First-principles data

Ca2AgGa3Al4 (C222, #21), Hg substituting for Ga (4-fold site), 1 in 9
functional: HSE06
energy of substitution: 0.28 eV

D022 vanadium trialuminide, Sr substituting for vanadium, 1 in 9
functional: HSE06
average DOS within approximately ±0.4 eV of the Fermi level: 0.185 states/eV per atom

Ti2Nb2GaC3 (P63/mmc, #194)
functional: PBEsol
E_form: -0.77 eV per atom

NaRhF6 (Fm-3m), (001) surface, 8.3 Å film
functional: r²SCAN+rVV10
net magnetic moment μ: 0.25 Bohr magnetons per atom

beta-lead dioxide, (001) facet, 8.5 Å film
functional: r2SCAN
electron affinity χ: 6.59 eV

WMoSiGe3 (Cm, #8), (010) facet, 9.8 Å film
functional: r2SCAN
electron work function: 4.84 eV

Fr3IrF6 (Fm-3m, #225), (110) facet, 6.8 Å film
functional: r²SCAN+D3(BJ)
remark: doubtful: the cells may differ in a second way, such as a distortion that only some of them made, so their differences needn't come from the stated change
E_vac − E_VBM: 3.43 eV

Sr3Au4Al2 (C2/m, #12)
functional: optB88-vdW
average DOS within approximately ±0.4 eV of the Fermi level: 0.551 states/eV per atom

Al6PAs3Sb2 (P3m1, #156), neutral Al vacancy (site 5 of 6), 48-atom cell
functional: AM05
calculated energy gap between occupied and unoccupied states: 0.000 eV

cubic perovskite strontium titanate
functional: PBEsol
bulk modulus K: 186 GPa
measured: bulk modulus = 174 GPa (cubic perovskite, adiabatic)

Fe6IrGa (R-3m, #166), neutral Fe-on-Ga antisite defect, 32-atom cell
functional: r²SCAN+rVV10
average DOS within approximately ±0.4 eV of the Fermi level: 0.442 states/eV per atom
degree of spin polarisation around E_F: -16.37 %
net spin magnetisation per cell: 70.92 μ_B
largest local magnetic moment (spin contribution): 3.032 μ_B

RhGaSb (F-43m, #216), neutral Sb vacancy, 24-atom cell, from the pure elements
functional: OFR2
remark: doubtful: it includes the strain energy of another functional's geometry
E_form: 2.39 eV

BaCa2Br6 (P-31m, #162), (11-20) facet, 14.7 Å film
functional: PET-OMat-S (machine-learned potential)
surface energy σ: 0.20 J/m2

kagome-staircase nickel orthovanadate, Cu substituting for Ni (site 2 of 2), 1 in 6
functional: r²SCAN+rVV10
energy of substitution: 1.33 eV

Ca2Pd6Sn (P-3m1, #164), (0001) facet, 11.9 Å film
functional: r2SCAN
surface energy σ: 0.99 J/m2

TiAu2 (I4/mmm, #139), Bi substituting for Ti, 1 in 9
functional: r2SCAN
lattice parameter a: 3.478 angstrom
lattice parameter c: 8.638 angstrom
average distance from the dopant site to its 10 nearest neighbors: 2.916 angstrom
relative change in mean atomic volume: 3.210 %

cesium iodate (Pmn21, #31)
functional: PBEsol
calculated E_g (direct): 2.690 eV
measured: CsIO3 (R3m): band gap = 4.2 eV (powder)

Mn7VB8 (P-1, #2), middle pair
functional: PET-OMat-S (machine-learned potential)
E_int of the pair (< 0 for attraction): 0.082 eV

WMoSi4C6 (P3m1, #156), B substituting for Si (site 1 of 4), 1 in 16
functional: HSE06
remark: doubtful: it includes the strain energy of another functional's geometry
energy of substitution: 1.71 eV

PdCu5 (Cmmm, #65), (100) facet, 3.7 Å film
functional: MEAM (force field)
surface energy σ: 1.42 J/m2

NbSnSe4 (C2/m, #12)
functional: SevenNet-0 (machine-learned potential)
remark: doubtful: it includes the strain energy of another functional's geometry
E_form: -0.58 eV per atom

MgNi6Ge6 (P6/mmm, #191)
functional: HSE06
average DOS within approximately ±0.4 eV of the Fermi level: 0.328 states/eV per atom

hexagonal delafossite ScCuO2, Mn substituting for Sc, 1 in 8
functional: PBEsol
net spin magnetisation per cell: 3.999 μ_B
largest local magnetic moment (spin contribution): 3.651 μ_B

Co3Zn (P4/mmm)
functional: SOGGA
mean atomic volume: 10.9 Å3/atom